DFT results

r²SCAN gives monoclinic Hf3Sn7O20 in P2/m a formation enthalpy of -2.44 eV atom⁻¹. r2SCANh gives hexagonal Bi2Ge3O9 in P6_3/m a calculated minimum direct energy gap of 4.56 eV, a calculated band-gap energy (incl. SOC) of 4.40 eV, a calculated density of 6.19 g/cc and an energy above the convex hull of competing phases of 20 meV per atom. DD-RSH-CAM predicts that TlGaF6 in R-3 has a calculated DD-RSH-CAM band gap of 8.32 eV. r²SCAN predicts that MoAl2 in P6222 has a V/N of 15.2 Å3/atom. r²SCAN predicts that MgTa2O6 in Pbcn has a formation enthalpy of -3.13 eV atom⁻¹. r2SCAN+rVV10 predicts that tetragonal Ca2Sn2SeS3 in I4/mmm has a modulus of elasticity in shear of 33 GPa and a modulus of elasticity of 85 GPa. r²SCAN predicts that Sr6Bi3O in Fmm2 has a calculated minimum direct energy gap of 0.67 eV. r2SCAN+rVV10 predicts that monoclinic Al3SbP2 in Cc has a lowest energy change on exchanging the positions of two dissimilar atoms of 3.40 eV. r²SCAN gives trigonal CaC3H3Br2 in P-3 a calculated density of 2.66 g/cc, an energy above the convex hull of competing phases of 36 meV per atom and a cohesive energy of 4.68 eV atom⁻¹. r²SCAN predicts that NaSiBO4 in Cc has a V/N of 10.3 Å3/atom. In experiments on NaSiBO4 (P63), the volume is 10.25 Å³/atom (diffraction). r²SCAN predicts that hexagonal LaY2In3O9 in P6_3cm has a bulk modulus B of 151 GPa. r²SCAN gives the (001) surface of MnFe2Sn3 in Cmmm an electron work function of 4.66 eV. band alignment (HSE06, as a correction to r2SCAN+U) predicts that the (01-12) face of rhombohedral Ra3Mo2O9 in R-3c (against: GaAs) has a conduction-band discontinuity ΔEC with respect to GaAs (HSE06 hybrid functional) of 1.42 eV, a HSE06 valence band offset (hole barrier) from GaAs of 1.42 eV and a HSE06 limiting barrier height from GaAs at the most stable surface of 1.42 eV. GGA-PBEsol predicts that the (10-10) face of hexagonal KLa2Te3 in P6_3/mmc has an electron work function of 2.88 eV. r²SCAN gives Gd2MgThO6 in Cmc21 a maximum on-site magnetic moment of 6.86 μB, a spontaneous magnetization of 0.00 T and an E(lowest non-FM order) − E(FM) of -1.4 meV per magnetic atom. r²SCAN gives Ag3Sb in Pmmn a V/N of 19.5 Å3/atom. Experiment gives Ag3Sb (Pmmn) a volume of 19.03 Å³/atom (diffraction). r²SCAN predicts that ZrCo in Cmcm has a bulk modulus B of 128 GPa. In experiments on ZrCo (Pm-3m), the bulk modulus is 140 GPa (polycrystal, 296 K, ultrasonic). r2SCAN0 gives rhombohedral CoAlO3 in R3c a net magnetic moment μ of 0.00 Bohr magnetons per atom. r2SCAN+U predicts that FeTi5Sn2O16 in C2/m has a V/N of 10.8 Å3/atom. r²SCAN predicts that orthorhombic Ba2Si5N8 in Pmn2_1 has a modulus of elasticity in shear of 109 GPa and a modulus of elasticity of 270 GPa. HSE06 gives monoclinic InO(NO3) in P2_1/c a calculated minimum direct energy gap of 4.19 eV and a calculated band-gap energy (incl. SOC) of 3.90 eV. r²SCAN predicts that monoclinic Si7O4N2 in P2_1 has a formation enthalpy of -1.66 eV atom⁻¹. r2SCAN+rVV10 predicts that the (110) surface of Cs2PtTe2S in C2/m has an electron affinity (semilocal DFT) of 2.94 eV and a depth of the valence band maximum below the vacuum level in semilocal DFT of 3.50 eV. r²SCAN predicts that tetragonal Ni3Rh2CdGa4Pb in P4/nmm has a calculated density of 10.08 g/cc, an energy above the convex hull of competing phases of 63 meV per atom, a cohesive energy of 4.02 eV atom⁻¹ and a N(EF) of 0.32 per eV per atom. r²SCAN predicts that NiSi in I4/mmm has a net magnetic moment μ of 0.00 Bohr magnetons per atom. r²SCAN predicts that BaCu3 in R-3m has an energy above the convex hull of competing phases of -5 meV per atom and a N(EF) of 0.41 per eV per atom. optB86b-vdW predicts that orthorhombic ThNF in Pnma has a V/N of 15.4 Å3/atom. r²SCAN gives orthorhombic NbGaAl in Imm2 a bulk modulus B of 136 GPa. HSEsol gives monoclinic Pb16PdZr3Ti12O48 in Pm a V/N of 13.0 Å3/atom. r²SCAN predicts that orthorhombic Cs2MgHg2Te4 in Ibam has a bulk modulus B of 15 GPa. r2SCAN+rVV10 predicts that BiMg3Al5Te9 in P1 has a modulus of elasticity of 43 GPa. HSE06 gives monoclinic Os3As2S4 in P2_1/c a calculated minimum direct energy gap of 1.46 eV and a calculated band-gap energy (incl. SOC) of 1.29 eV.